Calculated properties

At the DFT (LDA) level, RbCuAlN₂ (P4̄m2) ((001) biaxial strain, ε = +1.5%) shows a density of states within about 0.2 eV of the Fermi level of 0.600 states/eV per atom.

Experimentally, MnCo2Si (Fm-3m) has an ordered moment of 3.6 μB (L21, for Mn). According to DFT-r2SCAN, Heusler MnCo₂Si (Fm3̄m) has a density of states within about 0.2 eV of the Fermi level of 0.260 states/eV per atom, a mean Fermi velocity of 6.204 10⁵ m/s, a spin polarisation near the Fermi level of 89.73 % and a largest spin moment on one atom of 3.249 μB.

According to DFT-PBEsol, GdCu (Pm3̄m) has a density of states within about 0.2 eV of the Fermi level of 0.850 states/eV per atom, a mean Fermi velocity of 4.436 10⁵ m/s, a spin polarisation near the Fermi level of 2.02 % and a largest spin moment on one atom of 6.827 μB.

According to DFT-PBEsol, HfWN2 (P-6m2) has a density of states within about 0.2 eV of the Fermi level of 0.296 states/eV per atom and a mean Fermi velocity of 2.699 10⁵ m/s.

According to DFT-PBE, Sn₃Zn₃As₄ (P4̄2m) (remark: doubtful: it relaxed to a cell whose proportions differ from the given one's by over 8%) has a density of states within about 0.2 eV of the Fermi level of 0.246 states/eV per atom.

At the DFT-PBEsol level, Ag3In4 (I4/mmm) (+1.5% uniaxial strain along [001]) shows a density of states within about 0.2 eV of the Fermi level of 0.349 states/eV per atom.

According to DFT-PBE, HgIn (R3̄m) ((0001) biaxial strain, ε = -0.75%) has a density of states within about 0.2 eV of the Fermi level of 0.442 states/eV per atom, a mean Fermi velocity of 12.01 10⁵ m/s and a mean in-plane stress, positive in tension of -0.254 GPa.

At the DFT-PBE level, manganese orthotellurate (R3) (remark: doubtful) shows a density of states within about 0.2 eV of the Fermi level of 0.075 states/eV per atom and a spin polarisation near the Fermi level of -53.51 %.

According to DFT (LDA), B1 zirconium nitride has a density of states within about 0.2 eV of the Fermi level of 0.320 states/eV per atom and a mean Fermi velocity of 10.48 10⁵ m/s.

At the DFT-PBEsol level, ordered PbTe₀.₅S₀.₅ (Fmmm) (at 4 gigapascals) shows a density of states within about 0.2 eV of the Fermi level of 0.337 states/eV per atom.

When MnB2 (P6/mmm) is measured, the ordered moment is 2.6 μB (for Mn, 77 K). According to SCAN, manganese diboride (P6/mmm) (remark: not the ground state) has a density of states within about 0.2 eV of the Fermi level of 0.377 states/eV per atom, a mean Fermi velocity of 4.255 10⁵ m/s, a spin polarisation near the Fermi level of 5.73 % and a largest spin moment on one atom of 2.172 μB.

In the lab, FeI2 (P-3m1) shows an ordered moment of 3.7 μB (for Fe). According to PW91, CdI2-type iron(II) iodide has a density of states within about 0.2 eV of the Fermi level of 1.030 states/eV per atom, a mean Fermi velocity of 1.071 10⁵ m/s, a spin polarisation near the Fermi level of -99.94 % and a largest spin moment on one atom of 3.495 μB.